First-principles data

## Ag2Nb2O3Se3 [No. 146], at 4 gigapascals
DFT (PBE) results
calculated VBM–CBM gap: 0.00 eV

## rock-salt lutetium(III) nitride
PET-OMat-S (machine-learned potential) results
bulk modulus B: 155 GPa

## CaMgFeH6 [F-43m], +0.75% biaxial strain in the (110) plane
SevenNet-0 (machine-learned potential) results
lowest ω_opt(Γ) (< 0 if imaginary): -301.5 cm^-1

## Pb3LaTa3O12 [No. 160]
DFT (PBEsol) results
lattice parameter a: 5.658 Å
lattice constant c: 27.02 Å
calculated density: 9.943 g/cc
mean nearest-neighbour (NN) spacing: 2.062 Å
shortest Pb–X distance (X in the first shell): 2.419 Å
distance from lead to the furthest atom in its first coordination sphere: 3.002 Å

## titanium(II) oxide [No. 225]
PET-OMat-S (machine-learned potential) results
V/N: 9.8 Å^3/atom
observed: volume = 9.89 Å³/atom (diffraction)

## TiVO4 [No. 119], relaxed from F222
CHGNet 0.3.0 (machine-learned potential) results
relative energy vs. the I-4m2 polymorph: 0.00 meV atom⁻¹

## molybdenum
MS2 results
N(E) within ~0.2 eV of EF: 0.584 states/eV per atom
avg. Fermi velocity vF: 8.136 10⁵ m/s
Hill shear modulus: 133.1 GPa
E_VRH: 344.4 GPa
elastic stiffness constant C11: 497.1 GPa
elastic stiffness constant C12: 168.2 GPa
observed: shear modulus = 126 GPa (polycrystal, 293 K), Young's modulus = 324 GPa (bcc, 298 K), C11 = 463 GPa (single crystal, 293 K), C12 = 176 GPa (bcc)

## indium monobismuthide [No. 129]
DFT (PBEsol) results
N(E) within ~0.2 eV of EF: 0.283 states/eV per atom
Hill shear modulus: 19.80 GPa
E_VRH: 51.18 GPa
elastic stiffness constant C11: 66.52 GPa
elastic stiffness constant C12: 41.22 GPa
elastic stiffness constant C13: 30.64 GPa

## Hg2SSe [No. 156]
DFT (PBEsol) results
remark: without LO-TO splitting
highest phonon wavenumber at q = 0 (without LO–TO splitting): 243 cm^-1

## Pt3Fe [P4/mmm], +0.8% uniaxial strain along [100]
DFT-LDA results
N(E) within ~0.4 eV of EF: 1.029 states/eV per atom
largest single-site spin moment (m_max): 3.054 μ_B
energy difference ΔE with respect to the unstrained lattice: 0.626 meV atom⁻¹
applied uniaxial stress (σ > 0 for tension): 1.908 GPa
observed: unstrained Pt3Fe (Cu3Au type, Pm-3m): ordered moment = 3.3 μB (for Fe, atomically ordered, neutron diffraction)

## rock-salt LiBr [Fm-3m]
PBE0@PBE results
calculated direct band gap: 7.064 eV
observed: band gap = 7.6 eV (NaCl structure)

## argutite (germanium oxide), (001) biaxial strain, ε = +0.8%
RPBE results
calculated VBM–CBM gap: 1.19 eV
observed: unstrained GeO2 (rutile, P42/mnm): band gap = 4.68 eV (10 K, optical absorption)

## PdNi3 [No. 65], under uniaxial strain of +1% in the [001] direction, other dimensions fixed
DFT (PBE) results
N(E) within ~0.2 eV of EF: 1.690 states/eV per atom
near-EF spin polarization: -80.28 %
largest single-site spin moment (m_max): 0.751 μ_B
energy difference ΔE with respect to the unstrained lattice: 1.017 meV atom⁻¹
applied uniaxial stress (σ > 0 for tension): 2.858 GPa

## α-titanium nitride bromide [No. 59], (001) biaxial strain, ε = +0.75%
HSEsol results
calculated direct band gap: 1.438 eV

## L12 MnPt3 [No. 221], non-spin-polarized
DFT (r2SCAN) results
N(E) within ~0.4 eV of EF: 1.812 states/eV per atom

## Mo4Se3Te5 [No. 6], (001) biaxial strain, ε = -2%
DFT-LDA results
remark: doubtful
electron effective mass m*: 0.47 mₑ

## WMoSe3Te [No. 156], [0001] axis strained uniaxially by -2.4%
PBE+D3(BJ) results
lattice parameter a: 3.337 Å
lattice constant c: 12.70 Å
calculated density: 8.733 g/cc
mean nearest-neighbour (NN) spacing: 2.563 Å
shortest Mo–X distance (X in the first shell): 2.525 Å
distance from molybdenum to the furthest atom in its first coordination sphere: 2.698 Å

## W2SSe3 [No. 156]
rev-vdW-DF2 results
heat of formation: -0.65 eV atom⁻¹

## platinum diarsenide [No. 58]
DFT (PBE) results
bulk modulus B: 128 GPa
observed: PtAs2 (cubic pyrite, Pa-3): bulk modulus = 224 GPa (powder, synchrotron X-ray diffraction in diamond anvil cell)

## Nb2Cr2CN [No. 99]
DFT (PBEsol) results
heat of formation: -0.65 eV atom⁻¹

## Mg3CdN [Pm-3m]
SevenNet-0 (machine-learned potential) results
Hill shear modulus: 21.82 GPa
E_VRH: 58.77 GPa
elastic stiffness constant C11: 86.08 GPa
elastic stiffness constant C12: 52.66 GPa
elastic stiffness constant C44: 26.09 GPa
polycrystalline Poisson's ratio ν (Hill average): 0.346

## BaSnS3 [No. 156]
DFT (PBEsol) results
calculated VBM–CBM gap: 0.00 eV

## AlYO3 [No. 156], (0001) biaxial strain, ε = +1%
DFT (PBE) results
calculated VBM–CBM gap: 2.55 eV

## ZrTaNb5N7 [No. 8]
MACE-MPA-0 (machine-learned potential) results
V/N: 11.3 Å^3/atom

## SnGeSi5C5 [No. 8]
DFT (r2SCAN) results
lattice parameter a: 16.70 Å
lattice constant b: 2.970 Å
lattice constant c: 10.17 Å
calculated density: 3.226 g/cc
mean nearest-neighbour (NN) spacing: 1.857 Å
∠(a, c) of the conventional cell: 127.0 deg

## cubic CsSnBr3 [Pm-3m]
SCAN results
electron effective mass m*: 0.13 mₑ

## Sc6FeTe2 [No. 189]
DFT (r2SCAN) results
heat of formation: -0.64 eV atom⁻¹

## TaTiSi2 [No. 166]
DFT (PBE) results
N(E) within ~0.2 eV of EF: 0.600 states/eV per atom
avg. Fermi velocity vF: 4.072 10⁵ m/s

## NaLaSbI [No. 123]
DFT (PBE) results
Hill shear modulus: 18.43 GPa
E_VRH: 46.68 GPa
elastic stiffness constant C11: 64.34 GPa
elastic stiffness constant C12: 36.39 GPa
elastic stiffness constant C13: 10.66 GPa
elastic stiffness constant C33: 60.70 GPa

## Si5C3Ge2 [Imm2], +1% biaxial strain in the (001) plane
PET-OMat-S (machine-learned potential) results
V/N: 14.3 Å^3/atom

## B2 AlRu [Pm-3m]
RPBE results
N(E) within ~0.2 eV of EF: 0.826 states/eV per atom
avg. Fermi velocity vF: 5.358 10⁵ m/s

## Mg10GeBi [No. 5]
SevenNet-0 (machine-learned potential) results
bulk modulus B: 38 GPa